{"formula": "TaSnSe2", "sg": "P-6m2", "case": "-0.75% uniaxial strain along [1-100]", "xc": "DFT-r2SCAN", "a-axis length [Å]": 3.420, "cell length c [Å]": 9.248, "D_calc [g/cc]": 8.072, "mean distance to the closest neighbouring atom [Å]": 2.676, "smallest first-neighbour distance of tantalum [Å]": 2.581, "longest center-to-vertex distance in the Ta coordination polyhedron [Å]": 2.588}
{"formula": "AlIn3S6", "sg": "Cm", "xc": "HSE06+D3", "a-axis length [Å]": 6.582, "unit-cell parameter b [Å]": 3.755, "cell length c [Å]": 18.56, "D_calc [g/cc]": 4.110, "mean distance to the closest neighbouring atom [Å]": 2.416, "angle β between the conventional lattice vectors a and c [°]": 96.67}
{"formula": "GaAlMn2LaC", "sg": "P4mm", "xc": "DFT-PBEsol", "a-axis length [Å]": 3.917, "cell length c [Å]": 5.697, "D_calc [g/cc]": 6.793, "mean distance to the closest neighbouring atom [Å]": 2.271}
{"formula": "Ga2Au2MgSr", "sg": "P-3m1", "xc": "DFT-r2SCAN", "a-axis length [Å]": 4.466, "cell length c [Å]": 7.434, "D_calc [g/cc]": 8.345, "mean distance to the closest neighbouring atom [Å]": 2.777}
{"formula": "SnZrHfS6", "sg": "Cm", "case": "+1% biaxial strain parallel to (001)", "xc": "r²SCAN+D3(BJ)", "a-axis length [Å]": 19.30, "unit-cell parameter b [Å]": 3.683, "cell length c [Å]": 5.874, "D_calc [g/cc]": 4.620, "mean distance to the closest neighbouring atom [Å]": 2.536, "smallest first-neighbour distance of zirconium [Å]": 2.532}
{"formula": "Al2Co3Mo3", "sg": "R32", "case": "external pressure of 8 GPa", "xc": "DFT-r2SCAN", "a-axis length [Å]": 6.878, "cell length c [Å]": 7.490, "D_calc [g/cc]": 8.419, "mean distance to the closest neighbouring atom [Å]": 2.398, "smallest first-neighbour distance of aluminum [Å]": 2.524, "longest center-to-vertex distance in the Al coordination polyhedron [Å]": 2.994}
{"formula": "AlCdCl4", "sg": "P-1", "measured": "b = 6.555 Å (single crystal, single-crystal structure determination, on the paper's own axes)", "xc": "r²SCAN+D3(BJ)", "a-axis length [Å]": 6.419, "unit-cell parameter b [Å]": 6.452, "cell length c [Å]": 9.303, "D_calc [g/cc]": 2.871, "mean distance to the closest neighbouring atom [Å]": 2.219, "mean nearest-neighbour (NN) distance of cadmium for a coordination number of 4 [Å]": 2.674}
{"formula": "AlGaB2N4", "sg": "Amm2", "case": "+1.6% biaxial strain parallel to (001)", "xc": "DFT-r2SCAN", "a-axis length [Å]": 2.858, "unit-cell parameter b [Å]": 5.711, "cell length c [Å]": 8.255, "D_calc [g/cc]": 4.298, "mean distance to the closest neighbouring atom [Å]": 1.709, "smallest first-neighbour distance of aluminum [Å]": 1.852}
{"formula": "KZrO3", "sg": "C2/m", "xc": "DFT-r2SCAN", "a-axis length [Å]": 11.13, "unit-cell parameter b [Å]": 4.150, "cell length c [Å]": 7.231, "D_calc [g/cc]": 4.088, "mean distance to the closest neighbouring atom [Å]": 2.040, "angle β between the conventional lattice vectors a and c [°]": 119.8}
{"formula": "Ca2HfZrGe2O10", "sg": "P-1", "xc": "DFT-HSE06", "remark": "doubtful: two programs disagree under PBEsol", "a-axis length [Å]": 5.601, "unit-cell parameter b [Å]": 5.769}
{"formula": "Mo4S7Se", "sg": "Cm", "xc": "r²SCAN+D3(BJ)", "remark": "doubtful: two programs disagree under rVV10", "a-axis length [Å]": 25.50}
{"formula": "Mg2Cd2SeS3", "sg": "P1", "xc": "DFT-r2SCAN", "a-axis length [Å]": 3.934, "unit-cell parameter b [Å]": 6.589, "cell length c [Å]": 7.463, "D_calc [g/cc]": 3.889, "mean distance to the closest neighbouring atom [Å]": 2.495}